| Crystal | Symmetry | Case | Method | Remark | Highest phonon wavenumber at q = 0 (without LO–TO splitting) [cm⁻¹] | observed |
|---|---|---|---|---|---|---|
| ZnBeS2 | P-6m2, No. 187 | - | LDA | doubtful; without LO-TO splitting | 513 | - |
| Be (beryllium) | P63/mmc, No. 194 | +0.8% biaxial strain in the (0001) plane | PBEsol | without LO-TO splitting | 699 | - |
| delafossite LuAgO2 | R-3m | +1% uniaxial strain along [11-20] | PET-OMat-S (machine-learned potential) | without LO-TO splitting | 597 | - |
| AgAsCl4 | P-1, No. 2 | - | vdW-DF-C09 | without LO-TO splitting | 264 | - |
| TaBGe2 | P3m1, No. 156 | - | r2SCAN | without LO-TO splitting | 561 | - |
| double perovskite MoCaBa2O6 | - | - | PBE | without LO-TO splitting | 776 | highest zone-centre phonon 802 cm⁻¹ (powder, Raman) |
| Al2CuAg | P2/m, No. 10 | +2.4% biaxial strain in the (001) plane, other dimensions held | PET-OMAD-S (machine-learned potential) | without LO-TO splitting | 334 | - |
| LiInO2 (lithium indium oxide) | P4/nmm, No. 129 | -0.75% biaxial strain in the (001) plane | PBE+D3(BJ) | without LO-TO splitting | 704 | - |
| AlB2-type scandium diboride | P6/mmm, No. 191 | -1.5% uniaxial strain along [1-100] | r2SCAN | without LO-TO splitting | 794 | - |
| Al3AsSb2 | P3m1 | -2% biaxial strain in the (10-10) plane | PET-OMAD-S (machine-learned potential) | without LO-TO splitting | 359 | - |
| Sn3S2Te | P-3m1 | - | PET-MAD-S 1.6 (machine-learned potential) | without LO-TO splitting | 186 | - |
| ordered GeS1.75Se0.25 | P3m1, No. 156 | - | PET-MAD-S 1.6+D3(BJ) (machine-learned potential) | without LO-TO splitting | 417 | - |